Sb2STe2 [Cm], at 4.5 GPa
functional: rev-vdW-DF2
V/N: 26.7 Å³/atom

Cs4SnS4 [P-43m]
functional: PET-MAD-S 1.6 (machine-learned potential)
V/N: 38.4 Å³/atom

orthorhombic ZnGeN2 [Pna21]
functional: PBE
V/N: 11.7 Å³/atom
experiment: volume 11.40 Å³/atom (diffraction)

Ti2IrNiSi2 [Pmn21], -3% biaxial strain in the (100) plane
functional: CHGNet 0.3.0 (machine-learned potential)
V/N: 13.9 Å³/atom

orthorhombic perovskite BaTiO3, -1% biaxial strain in the (001) plane
functional: optB88-vdW
V/N: 13.1 Å³/atom
experiment: unstrained BaTiO3 (Amm2): volume 12.85 Å³/atom (diffraction)

BaPbZr2O6 [Pmm2], +1.6% uniaxial strain along [001]
functional: PBEsol
V/N: 14.7 Å³/atom

Pb2ZrSnO6 [R3m], -0.75% uniaxial strain along [0001]
functional: CHGNet 0.3.0+D3(BJ) (machine-learned potential)
V/N: 14.4 Å³/atom

Sb2Te3 [R-3m], -1% biaxial strain in the (0001) plane
functional: r2SCAN+D3(BJ)
V/N: 32.4 Å³/atom
experiment: unstrained Sb2Te3 (R-3m): volume 31.24 Å³/atom (diffraction)

In2O3 [P-3m1]
functional: PET-OMat-S+D3(BJ) (machine-learned potential)
V/N: 12.6 Å³/atom
experiment: In2O3 (R-3c): volume 12.61 Å³/atom (diffraction)

SnReS4 [P-6m2]
functional: rev-vdW-DF2
V/N: 20.1 Å³/atom

HfZrNb2O8 [C222]
functional: SevenNet-l3i5 (machine-learned potential)
V/N: 14.1 Å³/atom

Ba3ZrHf2O9 [P-3m1]
functional: PBEsol
V/N: 14.5 Å³/atom

Al5PAs3Sb [Imm2], +1.2% biaxial strain in the (001) plane
functional: PET-OMat-S (machine-learned potential)
V/N: 24.5 Å³/atom

CaMnSnO4 [Imma]
functional: PBE
V/N: 14.1 Å³/atom

Cd2Cl3Br [P3m1]
functional: PET-MAD-S 1.6+D3(BJ) (machine-learned potential)
V/N: 25.6 Å³/atom

Au4InAg [R3], -1% biaxial strain in the (0001) plane
functional: PBEsol
V/N: 17.5 Å³/atom

MnCoAlSi [F-43m], +0.75% uniaxial strain along [111]
functional: PBE
V/N: 11.2 Å³/atom

ScSbSeTe2 [Imm2]
functional: PET-MAD-S 1.6 (machine-learned potential)
V/N: 28.9 Å³/atom

Li8CoO6 [P63cm]
functional: PBE
V/N: 9.5 Å³/atom

Na2Te [Fm-3m]
functional: PBEsol
V/N: 31.8 Å³/atom
experiment: volume 32.60 Å³/atom (diffraction)

cubic BAs
functional: rev-vdW-DF2
V/N: 13.9 Å³/atom
experiment: volume 13.63 Å³/atom (diffraction)

LuCu4Al8 [I4/mmm]
functional: PBE
V/N: 15.2 Å³/atom

MgLaTl [P-62m]
functional: PBEsol
V/N: 27.6 Å³/atom
experiment: volume 28.07 Å³/atom (diffraction)

TaNi2 [I4/mmm], at 15 GPa
functional: PBE
V/N: 12.4 Å³/atom
experiment: TaNi2 (I4/mmm) at ambient pressure: volume 13.23 Å³/atom (diffraction)

Na3SbAs2Cl2 [Fmm2], at 6 GPa
functional: MACE-MPA-0 (machine-learned potential)
V/N: 21.3 Å³/atom

W2MoGeSi5 [I4mm]
functional: rSCAN
V/N: 13.7 Å³/atom

CSi2 [P3m1]
functional: r2SCAN
V/N: 12.8 Å³/atom

Sn3SiO8 [R-3], +0.5% biaxial strain in the (0001) plane
functional: optB88-vdW
V/N: 10.7 Å³/atom

Mo2Se3Te [P3m1], -1% uniaxial strain along [11-20]
functional: PBE+D3(BJ)
V/N: 20.6 Å³/atom

HfGe2SiO8 [Pmmm], +1.5% uniaxial strain along [001]
functional: SevenNet-0 (machine-learned potential)
V/N: 10.2 Å³/atom

Ni3Al4 [C2/m], -0.8% uniaxial strain along [100]
functional: PBEsol
V/N: 14.0 Å³/atom

CdSbSnI [Pmmn], at 2 GPa
functional: PBE+D3(BJ)
V/N: 28.5 Å³/atom